Ag3PO4 (No. 164), under uniaxial strain of -0.5% in the [11-20] direction; HSE06; computed smallest valence-to-conduction band gap at the same k-point 2.428 eV; energy relative to the unstrained structure 0.086 meV per atom; σ_uniaxial (tensile > 0) -0.384 GPa
Na3SH (No. 221); PBEsol (remark: doubtful; without LO-TO splitting); ω_max(Γ) 939 cm^-1
TiV (No. 11); WC; DOS within ~0.2 eV of EF 1.643 states/eV per atom; ⟨vF⟩ 2.208 10⁵ m/s; Drude plasma energy ħω_p averaged over directions 4.638 eV; product of resistivity and electron mean free path, averaged over directions 6.702 10⁻¹⁶ Ω m²
Ca2PbSb2 (No. 71); HISS; Debye temperature derived from elastic moduli 215.7 K
MgSc2Zn (No. 99); HSEsol+SOC; V/N 20.8 Å³ per atom
CrB4 (No. 71); PBEsol; V/N 7.3 Å³ per atom; vs experiment: volume 7.45 Å³/atom (diffraction)
PdIr2Si2 (No. 164); LDA; V/N 14.1 Å³ per atom
Nb5Mo3C4 (No. 8); SG4; V/N 13.2 Å³ per atom
Ge2SiC (Pmm2), -1.5% biaxial strain in the (001) plane; r²SCAN (remark: doubtful: the k-mesh, or the interpolation on it, may be too coarse); unit-cell edge length a 3.150 Å; b 3.710 Å; lattice constant c 5.347 Å; D_calc 4.926 g/cm3; average nearest-neighbor distance 2.053 Å; minimum first-shell coordination distance d_min of Si 1.888 Å
BaCuPF (No. 129); optPBE-vdW; V/N 19.8 Å³ per atom
Cd2Zn3O5 (No. 8), under uniaxial strain of +1.2% in the [100] direction; DD-RSH-CAM; computed band-gap energy 2.45 eV; vs experiment: Cd0.4Zn0.6O (alloy, wurtzite, P63mc): optical gap 2.95 eV (direct, electrodeposited polycrystalline film, optical transmission)
Si2GeSn (No. 160), (0001) plane strained biaxially by +0.8%; r²SCAN; unit-cell edge length a 4.106 Å; lattice constant c 20.07 Å; D_calc 4.206 g/cm3; average nearest-neighbor distance 2.457 Å; minimum first-shell coordination distance d_min of Sn 2.572 Å; longest center-to-vertex distance in the Sn coordination polyhedron 2.604 Å
Zr2TiNb6 (No. 69), under 6 GPa; HSE06; computed band-gap energy 0.00 eV
Sr3Al2As3P (No. 5), under uniaxial strain of +1.2% in the [100] direction; BEEF-vdW; computed band-gap energy 1.36 eV
RhCu (No. 221); MS-PBEl; V/N 12.7 Å³ per atom
TiTa2W3 (P4/mmm); PBEsol; lowest optical phonon frequency at Γ (imaginary shown as negative) 65.15 cm^-1; phonon-induced electrical resistivity parallel to the basal plane at 300 K 10.66 μΩ-cm; phonon-limited electrical resistivity ρc at 300 K 12.89 μΩ-cm; EPC constant λ 0.632; electron mean free path at 300 K 5.788 nm
InAlSb2 (Pmm2); r²SCAN; D_calc 4.969 g/cm3; average nearest-neighbor distance 2.734 Å; unit-cell edge length a 4.498 Å; b 4.498 Å; lattice constant c 19.09 Å; ⟨dNN⟩ (Sb site, 4-fold coordination) 2.756 Å
Ga2Al2BP5 (R3m); PET-OMat-S+D3(BJ) (machine-learned potential); formation enthalpy -0.32 eV/atom
Mn2As (No. 129); LDA (remark: doubtful: it includes the strain energy of another functional's geometry); formation enthalpy 0.27 eV/atom
SrCu2Sn2 (No. 12), ε = +2% along [001], all other strain components zero; HSE06; DOS within ~0.2 eV of EF 0.304 states/eV per atom; energy relative to the unstrained structure 4.073 meV per atom; σ_uniaxial (tensile > 0) 2.807 GPa
CsSbCl6 (No. 148), (0001) plane strained biaxially by -1.2%; PBEsol; V/N 29.6 Å³ per atom
MgCN2 (No. 166); GW (G0W0 from r2SCAN); computed smallest valence-to-conduction band gap at the same k-point 6.878 eV
SrMg2H6 (No. 123); r²SCAN; formation enthalpy -0.41 eV/atom
LaScSbTe (No. 160); r2SCAN+SOC; formation enthalpy -1.47 eV/atom
L12 VRh3; SCAN; V/N 13.3 Å³ per atom; vs experiment: volume 13.66 Å³/atom (diffraction)
BaCuGaSi2 (I-4m2); PBEsol; lowest optical phonon frequency at Γ (imaginary shown as negative) 43.90 cm^-1
Sr2AuGe (No. 38); PET-OMAD-S (machine-learned potential); lowest optical phonon frequency at Γ (imaginary shown as negative) 64.13 cm^-1
W3Fe5 (P4/mmm), at 3 GPa; r²SCAN; magnetic moment per atom 1.29 μB/atom
Mg2HgSn (No. 225); PET-MAD-S 1.6 (machine-learned potential); V/N 22.0 Å³ per atom
W3TaSi8 (No. 123); r2SCAN+SOC; V/N 13.7 Å³ per atom
LiGaS2 (I-42d); HSE06; D_calc 2.917 g/cm3; lattice constant c 10.32 Å; vs experiment: LiGaS2 (Pna21): density 2.94 g/cm³ (calculated X-ray density)
BeTe (F-43m), -1.5% uniaxial strain along [001]; GFN1-xTB (tight binding); V/N 21.3 Å³ per atom